HSE06@PBE predicts that wurtzite gallium(III) nitride(101̄0) (P6₃mc) (11.2 Å thick film) has a VBM depth below vacuum of 6.5 eV. In the lab, GaN (P63mc) shows an ionisation energy of 7.5 eV (p-type; sum of electron affinity and band gap). revPBE+D3 gives a Si-for-Ga substitution (next to 1 In and 3 Te) in trigonal ordered In₀.₅Ga₀.₅Se₀.₅Te₀.₅ (P3m1) (1/8 substitution) (remark: doubtful: it includes the strain energy of another functional's geometry) an energy of substitution of 1.5 eV. GGA-PBE predicts that trigonal ordered InAs₀.₅Sb₀.₅(112̄0) (P3m1) (4.5 Å thick film) has an E_vac − E_CBM of 3.5 eV. DFT-LDA gives orthorhombic LiP₅(100) (Pna2₁) (5.2 Å thick film) (remark: doubtful: it includes the strain energy of another functional's geometry) a surface energy σ of 0.8 J/m2. GGA-PBE gives AlB2-type titanium diboride a V/N of 9 Å³ per atom. Experimentally, it has a volume of 8.55 Å³/atom (diffraction). PBE+D3(BJ) gives a 2D form of orthorhombic BiSbS₂I₂ (Pmn2₁) (N = 2 layers) a cleaving energy of 0.5 J/m2. PET-OMat-S (machine-learned potential) predicts that the (10-10) surface of Zr2TaC3 (P-3m1) (8.4 Å film) has a surface energy σ of 3.1 J/m2. PET-OMAD-S (machine-learned potential) predicts that a neutral Sb interstitial in marcasite-type ruthenium diantimonide (Pnnm) (24-atom supercell, Sb-rich conditions) has an E_f of 4.6 eV. GGA-PBEsol gives the (11-20) surface of Cu2GaInO4 (P-3m1) (7.8 Å film) a VBM depth below vacuum of 4.7 eV. GGA-PBEsol predicts that monoclinic ordered Ga₀.₅Al₀.₅N (Cm) has a cell parameter a of 11.55 Å, a cell length b of 3.148 Å, a unit-cell edge length c of 5.444 Å, a density ρ of 4.745 g/cm^3, an average nearest-neighbour interatomic distance of 1.905 Å and a β angle of the conventional unit cell of 118.1 °. SCAN predicts that rhombohedral Ba₂PCl (R3̄m) has a calculated E_g^dir of 1.437 eV. GGA-PBEsol predicts that orthorhombic Co₂Cu₃ (Immm) has a DOS near E_F (about ±0.2 eV) of 0.744 states/eV per atom, a spin polarization P close to the Fermi level of -54.10 % and a largest local spin magnetic moment μ_spin of 1.468 μB. r2SCAN+D4 gives tetragonal Th₂Ga(101) (I4/mcm) (9.1 Å thick film) a surface energy σ of 1.4 J/m2. PW91 gives a slab cut parallel to the (001) plane of ZnPt (≈7 Å thick, Pt → Hg substitution at the outermost Pt sites) (remark: doubtful) a DOS near E_F (about ±0.2 eV) of 0.464 states/eV per atom. MACE-MPA-0 (machine-learned potential) predicts that orthorhombic ordered TiSi₀.₅Ge₀.₅(100) (Pmn2₁) (3.7 Å thick film) has a surface energy σ of 1.5 J/m2. GGA-PBE gives tetragonal Na₂HgO₂(110) (I4/mmm) (7.4 Å thick film) a surface energy σ of 0.2 J/m2.